Crystal & Space group & System & Method & Remark & Result & experimental value \\
\hline
MoNbSi$_{8}$W$_{2}$ & P2/m, monoclinic & $\mathrm{Va_{W}}$[0] defect (site 1 of 2), supercell size: 24 atoms & GGA-PBEsol & - & mean density of states in a window of roughly ±0.4 eV centred on E$_{F}$ 0.251 states/eV per atom & - \\
B$_{2}$CLuNi$_{2}$ (100) & I4/mmm, tetragonal & d$_{slab}$ = 5.1 Å & DFT-LDA & - & mean density of states in a window of roughly ±0.2 eV centred on E$_{F}$ 0.490 states/eV per atom & - \\
Ti3O2 & R-3c & (10-11) surface, 8.4 Å film & GGA-PBE & - & work function 2.8 eV & - \\
In$_{2}$SSe & P3m1, trigonal & - & r²SCAN+D3(BJ)-ATM & - & formation energy -0.7 eV atom⁻¹ & - \\
AuCuSn$_{2}$ (001) & Pnnm, orthorhombic & d$_{slab}$ = 4.3 Å & GGA-PBEsol & - & surface energy 0.9 J/m2 & - \\
HgS$_{2}$Zn (11-20) & R3m, rhombohedral & d$_{slab}$ = 4.0 Å & HSE06@PBE & - & theoretical minimum direct energy gap 2.884 eV & - \\
AlGa$_{3}$O$_{6}$ & R3, rhombohedral & $\mathrm{Ga_{Al}}$[0] defect, 40-atom supercell, elemental reference states & GGA-PBE & - & E$_{f}$ 3.0 eV & - \\
SbSc & - & (001) surface slab, ~12 Å thick & GGA-PBEsol & - & work function 4.2 eV & - \\
Rh2SiGe & Pmc21 & (010) surface, 6.4 Å film & r²SCAN & - & work function 4.4 eV & - \\
AlAsGaIn$_{2}$Sb$_{3}$ & P1, triclinic & $\mathrm{Sn_{In}}$ defect (next to 1 As and 3 Sb), 1-in-8 replacement & r²SCAN & doubtful & substitution energy E$_{sub}$ 1.0 eV & - \\
AgAl$_{3}$ (111) & Pm-3m, cubic & d$_{slab}$ = 4.7 Å & PET-MAD-S 1.6 (machine-learned potential) & - & surface energy 0.8 J/m2 & - \\
N$_{2}$NbV (11-20) & P3m1, trigonal & d$_{slab}$ = 9.3 Å & GGA-PBEsol & - & work function 3.9 eV & - \\
hexagonal B$_{2}$Nb & - & - & GGA-PBE & - & mean atomic volume 9 Å³ per atom & - \\
GeSi$_{2}$Sn & P-4m2, tetragonal & $\mathrm{Va_{Si}}$[0] defect, +2% biaxial strain in the (001) plane, 32-atom supercell & GGA-PBEsol & - & average outward breathing displacement of the defect's nearest neighbours -0.235 Å; largest displacement of a host atom 0.376 Å & - \\
GeSiSn$_{2}$ (11-20) & R3m, rhombohedral & 8.6 Å layer with hydrogen surface passivation & GGA-PBEsol & - & film thickness t between the outermost non-hydrogen atom centers 6.423 Å; minimum interatomic distance excluding H atoms 2.577 Å & - \\
Hf2TaWC3 & R3m & Zr substituting for Ta, 1 in 4 & GGA-PBE & - & cell length a 3.202 Å; cell length c 30.84 Å; average of the 6 shortest interatomic distances from the doping site 2.294 Å; volume change per atom 1.147 % & - \\
wurtzite BP (10-10) & - & d$_{slab}$ = 8.3 Å & PBE+D3(BJ) & - & theoretical energy band gap 0.7 eV & bulk BP (zinc blende, F-43m): band gap 2.0 eV \\
orthorhombic Cd$_{2}$O$_{4}$Sn (010) & - & d$_{slab}$ = 10.0 Å & PBE+D3(BJ) & - & theoretical energy band gap 0.7 eV & - \\
O$_{2}$Si (010) & Cc, monoclinic & d$_{slab}$ = 8.7 Å & HSE06@PBE & - & theoretical minimum direct energy gap 3.729 eV & bulk O2Si (P42/mnm): optical gap 8.75 eV (single crystal, 290 K, optical absorption threshold) \\
CoCuTi$_{2}$ & P2$_{1}$/m, monoclinic & - & PET-OMat-S (machine-learned potential) & - & bulk modulus 129 GPa & - \\
Cu$_{3}$InO$_{2}$ & R-3m, rhombohedral & - & GGA-PBEsol & doubtful: it includes the strain energy of another functional's geometry & formation energy -0.4 eV atom⁻¹ & - \\
nevskite (BiSe) & - & $\mathrm{Va_{Bi}}$[0] defect (site 3 of 3), 36-atom cell, Bi-rich growth conditions & SevenNet-l3i5+D3(BJ) (machine-learned potential) & - & E$_{f}$ 1.5 eV & - \\
CFe$_{2}$SiTh & Cmcm, orthorhombic & - & r²SCAN+rVV10 & - & mean density of states in a window of roughly ±0.2 eV centred on E$_{F}$ 0.566 states/eV per atom & - \\
CMoW & Pnc2, orthorhombic & - & r²SCAN & - & mean density of states in a window of roughly ±0.4 eV centred on E$_{F}$ 0.504 states/eV per atom & - \\
H$_{2}$O$_{4}$SiZn & Pm, monoclinic & - & GGA-PBEsol & - & cell length a 4.330 Å; cell length b 2.819 Å; cell length c 4.846 Å & - \\
MgSSe$_{2}$Sn$_{2}$ & P-3m1, trigonal & - & optB88-vdW & - & theoretical HOMO-LUMO gap 0.156 eV & - \\
rock-salt NZr & Fm-3m, cubic & - & rev-vdW-DF2 & - & formation energy -2.0 eV atom⁻¹ & formation enthalpy -87 kcal/mol, or -1.89 eV/atom (298 K) \\
BrHgP & Cm, monoclinic & isolated sheet, 1-layer & DFT-LDA & doubtful: it includes the strain energy of another functional's geometry & formation energy 0.0 eV atom⁻¹ & - \\
AlGaInN$_{3}$ & P3m1, trigonal & $\mathrm{Va_{Ga}}$[0] defect (site 1 of 2), supercell size: 36 atoms & HSE & - & theoretical widest DOS gap near the Fermi level E$_{F}$ 0.718 eV; theoretical HOMO-LUMO gap 0.000 eV; total magnetic moment per cell 3 μ_B; maximum spin magnetic moment on a single atom 0.481 μ_B & - \\
α-Cr (001) & - & d$_{slab}$ = 9.8 Å & GGA-PBEsol & doubtful & ⟨d$_{NN}$⟩ 2.402 Å; geometric slab thickness excluding atomic radii 8.325 Å; min. internuclear distance 2.380 Å & - \\
BN & Fmm2 & sheet, 2 layers & non-SCC DFTB+LJ (tight binding) & - & theoretical energy band gap 3.8 eV & BN (hexagonal, P63/mmc): band gap 5.9 eV (monolayer, 298 K, approximate value) \\
Ti6AlSiC4 & P-6m2 & neutral Al vacancy, 48-atom cell, from the pure elements & SevenNet-l3i5 (machine-learned potential) & - & E$_{f}$ 2.5 eV & - \\